Simulation summary

- Pt2ZnSi2 (C2/m): HSE06 hybrid DFT DOS near EF (about ±0.4 eV) 0.217 states/eV per atom, G_Hill 67.83 GPa, isotropic Young's modulus in the Voigt–Reuss–Hill (VRH) scheme 178.4 GPa, VRH Poisson's ratio 0.316
- Pd2Ag7 (P-31m): GGA-PBEsol incompressibility 136 GPa
- MgZn5SeTe5 (P3m1), Au substituting for Mg, 1 out of 4: SevenNet-l3i5 (machine-learned potential) substitution energy 2.6 eV
- Hf7TiIr4 (Cm), far pair: DFT-LDA DOS near EF (about ±0.4 eV) 0.736 states/eV per atom
- ordered Mg0.25Cd0.75Se0.5Te0.5 (P3m1), As substituting for Se (site 1 of 4), 1 out of 12: r2SCAN meta-GGA substitution energy 2.1 eV
- Sr2ScO3Cl (P4/nmm): GGA-PBEsol Debye temperature from elastic constants 421.9 K
- MnPd2O6 (P-31m), 2D form, 2-layer: rVV10 net spin moment 0.3 Bohr magnetons per atom
- Co3AgCu2 (P3m1), (11-20) surface, 3.8 Å film: r2SCAN meta-GGA net spin moment 1.0 Bohr magnetons per atom
- CuInSe2 (I-42m): r2SCAN meta-GGA mh* (harmonic average over directions) 2.635 m_e, G_Hill 10.79 GPa, isotropic Young's modulus in the Voigt–Reuss–Hill (VRH) scheme 28.11 GPa, C11 37.60 GPa, C12 29.09 GPa, C13 13.22 GPa [experiment: CuInSe2 (I-42d): shear modulus 21.81 GPa (polycrystal, 295 K, from pulse-echo speeds of sound); CuInSe2 (chalcopyrite, I-42d): hole mass 0.72 m_e (Burstein-Moss shift), Young's modulus 68.8 GPa (ultrasound)]
- MgCd6ZnSe8 (I-4m2), neutral Zn-on-Cd antisite, 32-atom cell, from the pure elements: MACE-MPA-0 (machine-learned potential) E_form -0.1 eV
- Y3Co7Ni2 (C2/m): GGA-PBEsol (remark: doubtful: it relaxed to a cell whose proportions differ from the given one's by over 8%) DOS near EF (about ±0.4 eV) 1.229 states/eV per atom, spin polarisation near the Fermi level -47.47 %, highest spin moment of any atom 1.223 Bohr magnetons
- Ni4AgAl5 (P4/mmm), (110) slab, 8.1 Å slab: DFT-LDA DOS near EF (about ±0.2 eV) 0.458 states/eV per atom
- Cs2TlSb (Imm2): HSE06 hybrid DFT theoretical band gap 0.5 eV
- SrHfP2O8 (C2/m), neutral O vacancy (site 1 of 3), 36-atom cell: HSE06 hybrid DFT mean radial displacement of the defect's first coordination shell (positive outward) -0.379 Å, maximum atomic displacement in the host lattice 0.406 Å
- La3Y2Sn3 (P63/mcm), neutral Y self-interstitial, 32-site supercell: r2SCAN meta-GGA maximum atomic displacement in the host lattice 2.100 Å
- Lu3Al5O12 (Ia-3d), Ti substituting for Lu, 1 in 12: EV93 (remark: doubtful) theoretical largest gap near EF 2.721 eV [experiment: undoped Lu3Al5O12 (Ia-3d): optical gap 7.28 eV (8 K, host exciton peak)]
- YNi3Cu2 (P6/mmm), Al substituting for Ni, 1 out of 18: PET-OMat-S (machine-learned potential) substitution energy -0.8 eV
- CdGa2GeN4 (I-42m): BLYP+D3 mh* (harmonic average over directions) 0.371 m_e
- ordered In0.375Ga0.625Se0.5S0.5 (Pm), 2D form, 1-layer: PBEsol+D3 (remark: doubtful: it includes the strain energy of another functional's geometry) E_f -0.6 eV per atom
- BaHfP2 (R-3m), neutral Ba vacancy, 28-site supercell: r2SCAN meta-GGA DOS near EF (about ±0.4 eV) 0.313 states/eV per atom
- AgInSe2 (R-3m), Hg substituting for Ag, 1 in 7: HSE06 hybrid DFT DOS near EF (about ±0.4 eV) 0.085 states/eV per atom
- Cu7GaSi2 (I4/mmm), (100) surface, 5.9 Å film: r2SCAN+SOC (remark: doubtful: it includes the strain energy of another functional's geometry) E_surf 1.3 J m-2
- KTlCl4 (I41/a), (001) surface, 3.8 Å film: GGA-PBEsol E_surf 0.1 J m-2
- Ta4Mo (R-3m): MS0 DOS near EF (about ±0.2 eV) 1.027 states/eV per atom